First-principles data

According to PBEsol, trigonal PtFe5 (space group P-3m1, no. 164) has a computed bandgap energy of 0.00 eV. At the HSE06@PBE level, γ-LiBO2 ([001] axis strained uniaxially by -1%) shows a computed lowest direct bandgap of 9.295 eV. When unstrained LiBO2 (P21/c) is measured, the optical gap is 7.56 eV (vacuum-UV transmission cutoff). At the LAK level, hexagonal CaMg4Hf (space group P-6m2, no. 187) shows a DOS near E_F (about ±0.4 eV) of 0.837 states/eV per atom. According to PBEsol, ZrSiC2 (space group R3m) (+1.5% uniaxial strain along [0001]) has an energy difference ΔE with respect to the unstrained lattice of 2.861 meV atom⁻¹ and a uniaxial stress σ (positive in tension) of 4.646 GPa. At the PBEsol level, orthorhombic YScAlN3 (space group Imm2, no. 44) (remark: doubtful) shows an electron effective mass of 0.28 m_0. At the PBE level, Sc2InAlN4 (space group P2/m) (-3% biaxial strain in the (010) plane) (remark: doubtful) shows an electron effective mass of 0.51 m_0. At the PET-OMAD-S (machine-learned potential) level, rhombohedral ordered Mg0.5Zn0.5O (space group R-3m, no. 166) ([0001] axis strained uniaxially by -1%) shows an average volume per atom of 9.5 Å3/atom. At the LDA level, Pb2MgSe2Te (space group P-3m1) (+2.4% uniaxial strain along [0001]) (remark: doubtful: the gap is so narrow that the bands may be inverted) shows a hole conductivity effective mass (directional harmonic mean) of 0.226 m_0. According to PBE, rhombohedral LiNbTeO6 (space group R3, no. 146) has a hole conductivity effective mass (directional harmonic mean) of 3.463 m_0, a G_VRH of 92.20 GPa, a Young's modulus (Voigt–Reuss–Hill average) of 215.6 GPa, a C11 of 211.7 GPa, a C12 of 16.82 GPa and a C13 of 73.63 GPa. At the r2SCAN level, rhombohedral In4SiGe3O14 (space group R-3m, no. 166) ([1-100] axis strained uniaxially by -1%) (remark: doubtful) shows a hole conductivity effective mass (directional harmonic mean) of 3.989 m_0. According to LDA, hcp Pb (space group P6_3/mmc, no. 194) (remark: doubtful) has an average Fermi velocity of 10.68 10⁵ m/s. At the PBE level, monoclinic MgSbF5 (space group P2_1/c, no. 14) shows an electron effective mass of 0.92 m_0.